Simulation summary

With SevenNet-0 (machine-learned potential), we obtain for FeCo4Ni (P3m1) (-0.5% biaxial strain in the (0001) plane) a volume of 10.8 Å^3/atom. Calculations on Ca2ZrTiO6 (P4mm) with PBE (remark: doubtful: it includes the strain energy of another functional's geometry) yield a formation energy from the elements of -3.15 eV per atom. Calculations on BaSrZr2O6 (P4/mmm) with PBE yield a mass density of 5.664 g/cm³, an avg. NN distance rNN of 2.261 Å, a cell length a of 4.194 Å, a lattice constant c of 8.388 Å and an average of the 6 shortest interatomic distances from the Zr site of 2.097 Å. With LAK, we obtain for ZnGeN2 (P3m1) (+0.75% biaxial strain in the (0001) plane) an energy difference ΔE with respect to the unstrained lattice of 1.446 meV atom⁻¹ and an average in-plane stress (σxx + σyy)/2 (tensile > 0) of 2.788 GPa. With LDA, we obtain for SnCdTiTe4 (R3m) (remark: doubtful: it includes the strain energy of another functional's geometry) a formation energy from the elements of -0.28 eV per atom. With GW (G0W0 from PBEsol), we obtain for 1T-HfS2 (P-3m1) a theoretical bandgap energy of 1.65 eV. Experiment gives it a band gap of 1.96 eV (indirect). With r²SCAN, we obtain for In2AlSb3 (I-4m2) a bulk modulus B of 49 GPa. Calculations on Ru11Rh (Amm2) (+1.2% biaxial strain in the (010) plane) with PET-OMat-S (machine-learned potential) yield a volume of 14.0 Å^3/atom. Calculations on Co2RuSi (Fm-3m) (on the lattice of Co2FeSi) with LDA yield a density of states within about 0.2 eV of the Fermi energy of 1.596 states/eV per atom, a Fermi-surface average of vF of 1.669 10⁵ m/s, a spin polarization ratio near the Fermi energy of -57.64 % and a maximum site-projected spin moment of 1.024 μB. Calculations on PtCoGeSi (Pmn21) with PET-OMat-S (machine-learned potential) yield a bulk modulus B of 165 GPa. With PET-OMAD-S (machine-learned potential), we obtain for InAl5N3P3 (P3m1) an elastic stiffness constant C44 of 38.92 GPa. Calculations on a two-dimensional structure of GeSSe (+3% biaxial strain in its plane) with HSE06 (remark: doubtful) yield a VBM depth below vacuum of 6.80 eV. With rev-vdW-DF2, we obtain for W2S3Te (P3m1) a hole effective mass (harmonic mean over directions) of 0.873 m₀. With PET-OMat-S (machine-learned potential), we obtain for SnSiGe2 (R3m) (+0.5% biaxial strain in the (10-10) plane) a volume of 26.0 Å^3/atom. Calculations on GaSe (P-6m2) (-1.2% uniaxial strain along [11-20]) with GLLB-SC yield a theoretical Eg^dir of 1.637 eV. Experiment gives unstrained GaSe (P-6m2) a smallest direct gap of 2.13 eV (10 K, quoted from Cingolani 1988). Calculations on Sc3CoBC3 (Cm) (-0.75% uniaxial strain along [100]) with PBE yield a largest Co–ligand distance in the first coordination shell of 2.151 Å and a mean transverse strain ε_trans of 0.182 %. With LDA, we obtain for NbAs2 (C2/m) a distance from niobium to the closest atom in its first coordination shell of 2.634 Å and a largest Nb–ligand distance in the first coordination shell of 3.347 Å. Calculations on Si2N2O (Cmc21) with LDA yield a theoretical bandgap energy of 4.87 eV. With PBEsol, we obtain for Ca6AgIn (P-6m2) (remark: doubtful) a density of states within about 0.2 eV of the Fermi energy of 1.249 states/eV per atom. Calculations on cubic Cs3Sb (Fm-3m) (-2.4% uniaxial strain along [110]) with PBEsol yield a mass density of 4.709 g/cm³, an avg. NN distance rNN of 3.892 Å, a distance from antimony to the closest atom in its first coordination shell of 3.890 Å, a largest Sb–ligand distance in the first coordination shell of 3.926 Å and a mean transverse strain ε_trans of 0.857 %. Measurements on unstrained Cs3Sb (cubic, Fm-3m) find a density of 4.4 g/cm³. With PBEsol, we obtain for beta-Ge3N4 (P63/m) a low-frequency dielectric constant of 10.2. When Ge3N4 (phase not stated) is measured, the static permittivity is 6.5 (film). With PBEsol, we obtain for Mo3SnS8 (Pmm2) (+2.4% biaxial strain in the (010) plane) (remark: doubtful: the average over energy may be far from the value at the Fermi level itself, and can even change the other way) a density of states within about 0.4 eV of the Fermi energy of 0.234 states/eV per atom. Calculations on ZrSiN2O (Cc) with mBJ yield a hole effective mass (harmonic mean over directions) of 2.507 m₀. Calculations on WSSe (P-6m2) with GFN1-xTB (tight binding) yield a volume of 17.9 Å^3/atom. With PBE, we obtain for Li2AgAl3O6 (C2/m) (-1.6% biaxial strain in the (001) plane) a theoretical Eg^dir of 2.980 eV. Calculations on Sr2MnO3F (P4/nmm) with PBE+U yield a magnetization M of 0.57 μ_B/atom. Calculations on PtS2 (P-3m1) (+2% biaxial strain in the (0001) plane, other dimensions held) with PET-MAD-S 1.6+D3(BJ) (machine-learned potential) (remark: doubtful: it relaxed to a cell whose proportions differ from the given one's by over 8%; without LO-TO splitting) yield a highest optical phonon frequency at Γ of 337 1/cm. Experimentally, PtS2 (P-3m1) has a highest zone-centre phonon of 343 cm⁻¹ (film, Raman). Calculations on Li2GaAlO4 (C2/m) (+2% biaxial strain in the (001) plane) with PET-MAD-S 1.6 (machine-learned potential) yield a volume of 8.6 Å^3/atom. Calculations on NiCu2Al (R-3m) (+1.5% uniaxial strain along [0001]) with PBEsol yield a mean transverse strain ε_trans of -0.387 %. With PBE+SOC, we obtain for Ga2AsBr (R3m) (+1% biaxial strain in the (0001) plane) a theoretical bandgap energy of 1.05 eV. Calculations on PbF2 (P212121) (+4.5% shear strain between [100] and [010]) with B3LYP yield a theoretical Eg^dir of 5.969 eV. When unstrained PbF2 (CaF2 type, Fm-3m) is measured, the band gap is 5.0 eV (approximate). With PET-OMat-S (machine-learned potential), we obtain for InAlO3 (P6_3/mmc) (on the lattice of InGaO3) a softest optical mode frequency at q = 0 (negative if unstable) of 86.50 1/cm.